[DFT-PBEsol] Mg2Co10As3P in C2, #5: total magnetic moment per atom = 0.26 μB per atom
[DFT-r2SCAN] Nb-Ru-Ir compound NbRuIr2 in P4/mmm, #123: B0 = 324 GPa
[PET-OMat-S+D3(BJ) (machine-learned potential)] Mg2Al2Se5 in P-3m1, +3% shear strain between [1-100] and [0001]: strain-induced change in total energy = 0.540 meV atom⁻¹, shear stress = 0.172 GPa
[DFT-PBEsol] Fe4Co3MnB4 in Amm2: electronic density of states near the Fermi level (within about 0.4 eV) = 0.900 states/eV per atom, electron spin polarization in an energy window around EF = -9.40 %, maximum site-projected spin moment = 2.050 μB
[PBEsol+DMFT] Co-Pd compound CoPd2 in Cmcm, #63: largest screened d-shell local moment in the paramagnetic phase = 1.873 μB, maximum instantaneous local moment of a d shell = 1.984 μB
[DFT-HSE06] Mn-Co-Al compound Mn2CoAl in F-43m, #216, -0.75% biaxial strain in the (110) plane: total magnetic moment per atom = 2.02 μB per atom; vs experiment: unstrained Mn2CoAl (F-43m): saturation moment per atom = 0.515 μB (polycrystal, 5 K, SQUID VSM magnetisation)
[PBEsol+U] Mg-Gd-Ag compound Mg2GdAg in I4/mmm, #139: cell volume per atom = 21.4 Å³/atom
[DFT-r2SCAN] sodium lead cobalt hydride NaPbCoH6 in F-43m, #216: me* = 0.60 m0
[DFT-HSE06] bismuth chromium iodide BiCrI6 in C2, #5: directionally averaged hole effective mass (harmonic mean) = 1.110 m0, maximum site-projected spin moment = 3.273 μB
[mTASK] Ge2Bi2Se5, 2D sheet, +1% biaxial strain in its plane: valence band maximum below the vacuum level = 5.52 eV
[DFT-PBEsol] tin titanium oxide SnTiO3 in R-3c, #167: ΔHf = -2.28 eV per atom
[rev-vdW-DF2] indium bismuthide in P-6m2, #187, -2% uniaxial strain along [0001]: avg. Fermi velocity vF = 9.368 10⁵ m/s